Li2BiSbSe4 [P2/m] by HSE06 hybrid DFT => calculated direct band gap 1.306 eV
LaInS2 [R-3m] by GGA-PBEsol (remark: without LO-TO splitting) => highest Γ-point phonon frequency 233 cm^-1
ZrNiSi4 [R-3m], cell parameters taken from TiNiSi4 by DFT-LDA => electronic density of states near the Fermi level (within about 0.2 eV) 0.237 states/eV per atom
HfSi5C6 [R3], biaxially strained by -1.5% in the (0001) plane by GW (G0W0 from PBE) => calculated bandgap energy 2.07 eV
Pb6CdSTe6 [R3m], -1.5% biaxial strain in the (0001) plane by HSE06 hybrid DFT => atomic volume 31.9 Å^3/atom
ZnPbAs2 [I-42d] by HSE06 hybrid DFT => atomic volume 26.8 Å^3/atom
Pt, +2% axial strain in the [001] direction by HSE06 hybrid DFT => electronic density of states near the Fermi level (within about 0.2 eV) 1.398 states/eV per atom, average Fermi velocity 5.039 10⁵ m/s, elastic strain energy 1.242 meV atom⁻¹, uniaxial stress (tension positive) 1.758 GPa
TiPd2In [P4/mmm] by HISS => electronic density of states near the Fermi level (within about 0.2 eV) 0.309 states/eV per atom, average Fermi velocity 5.450 10⁵ m/s
CaTiIrIn [F-43m] by N12 => Hill shear modulus 41.64 GPa, Hill-averaged Young's modulus 111.9 GPa, elastic stiffness coefficient c11 166.9 GPa, elastic stiffness coefficient c12 96.00 GPa, elastic stiffness coefficient c44 46.35 GPa
ordered In0.5Al0.5P [P3m1], biaxially strained by +3% in the (0001) plane, cell otherwise fixed by DD-RSH-CAM => calculated bandgap energy 2.04 eV; vs measured: In0.5Al0.5P (alloy, F-43m): smallest direct gap 2.69 eV (film, 5 K)
In3GaP2Sb2 [R3m], biaxially strained by +1.2% in the (0001) plane by SevenNet-0 (machine-learned potential) => elastic strain energy 1.841 meV atom⁻¹, mean in-plane stress σ_∥ (positive = tensile) 0.804 GPa
DyIrSi3 [I4mm], uniaxial ε_[100] = +2%, ε_⊥ = 0 by PBEsol+SOC => calculated bandgap energy 0.00 eV
ordered Ge0.5Si0.5C [R3m], applied [1-100]–[0001] shear of +2.4% by GGA-PBEsol => calculated bandgap energy 0.00 eV
CaZnAsCl [R-3m] by DFT-LDA => enthalpy of formation -1.49 eV per atom
Zr4Mo [C2/m] by GGA-PBEsol => K_0 109 GPa
Rb4AlGa3Si2Ge2 [Imm2] by SCAN (remark: doubtful: it includes the strain energy of another functional's geometry) => mixing enthalpy with respect to P-6m2 Rb2Ga2SiGe and P-6m2 Rb2Al2SiGe -0.344 meV atom⁻¹
Sc2InAlN4 [P4mm] by MN12-SX => calculated direct band gap 1.767 eV
KAg2PTe4 [I-42m] by GGA-PBEsol => atomic volume 31.2 Å^3/atom
KTl2InBr4 [P2/m], -2.4% biaxial strain in the (100) plane by r2SCAN meta-GGA => mean electronic dielectric constant ε_∞ 4.265, orientationally averaged refractive index in the long-wavelength limit 2.065
CsRbPdCuCl6 [I-4m2] by WC => electronic density of states near the Fermi level (within about 0.4 eV) 0.245 states/eV per atom
Cd3Nd [Fm-3m] by MACE-MPA-0 (machine-learned potential) (remark: not the ground state) => enthalpy of formation -0.32 eV per atom
In4N3Sb [Pm] by r²SCAN+SOC => atomic volume 19.4 Å^3/atom
Fr2K6Te3Se [Fmm2] by PET-MAD-S 1.6 (machine-learned potential) => enthalpy of formation -1.19 eV per atom
SrCa3Rh [Pm-3m] by GGA-PBEsol => electrical resistivity at 300 K 16.1 uOhm cm
AuRhO2 [P6_3/mmc] by GGA-PBEsol => atomic volume 12.4 Å^3/atom
Mg2SiTe4 [I-42m] by GAM => static relative permittivity 9.1
Ga7N2P5 [R3m] by r2SCAN meta-GGA (remark: without LO-TO splitting) => highest Γ-point phonon frequency 633 cm^-1
SrMnCoAs2 [F222] by HSE06 hybrid DFT (remark: doubtful) => enthalpy of formation -0.78 eV per atom
Na2LaO6I [R-3], biaxially strained by -1% in the (11-20) plane by MACE-MPA-0 (machine-learned potential) => atomic volume 14.0 Å^3/atom
Cd5Mg3Se4Te4 [R3m] by GGA-PBEsol => enthalpy of formation -0.66 eV per atom
MgGeS2 [R-3m] by revPBE0 => calculated direct band gap 2.556 eV
Zr2Pt [Immm] by HSE06 hybrid DFT => calculated bandgap energy 0.00 eV